Calculated properties

We ran LDA on NaCl-type strontium sulfide and found that its mean electron mass is 0.40 electron masses.
We ran PBE+D3 on cubic rubidium selenide (at 1 GPa) and found that its mean electron mass is 0.31 electron masses.
We ran GGA-PBEsol on RbCs3F4 in Pm-3m, cubic and found that its mean electron mass is 0.42 electron masses.
We ran LDA (VWN) on 2H-tin disulfide (-3% biaxial strain in the (0001) plane) and found that its mean electron mass is 0.36 electron masses.
When AlSb (zincblende, F-43m) is measured, the electron mass is 0.39 m_e (X minimum). When wurtzite aluminum antimonide in P6_3mc, hexagonal is calculated with GGA-PBEsol, the mean electron mass is 0.15 electron masses.
Experimentally, unstrained ZnS (P63mc) has an electron mass of 0.28 m_e (experimental value quoted from Madelung's 1992 compilation). When hexagonal zinc sulfide (-1% uniaxial strain along [0001]) is calculated with GGA-PBEsol, the mean electron mass is 0.17 electron masses.
Measurements on SiC (F-43m) find an electron mass of 0.31 m_e (zincblende). When 3C-silicon carbide in F-43m, cubic is calculated with PBE+D3 (remark: doubtful), the mean electron mass is 0.29 electron masses.
When Mg4CaSrSb4 in C2/m, monoclinic is calculated with GGA-PBEsol (remark: doubtful), the mean electron mass is 0.29 electron masses.
Experiment gives AgCl (Fm-3m) at ambient pressure an electron mass of 0.431 m_e (polaron mass, cyclotron resonance). When NaCl-type silver chloride (at 6 GPa) is calculated with r²SCAN, the mean electron mass is 0.28 electron masses.
We ran LDA on tetragonal PbTiO3 in P4mm (at 5 GPa) (remark: doubtful) and found that its mean electron mass is 0.63 electron masses.
When CaMg2Sb2 in P-3m1 is calculated with PBEsol+D3(BJ), the mean electron mass is 0.30 electron masses.
When rock-salt rubidium hydride is calculated with r²SCAN, the mean electron mass is 0.48 electron masses.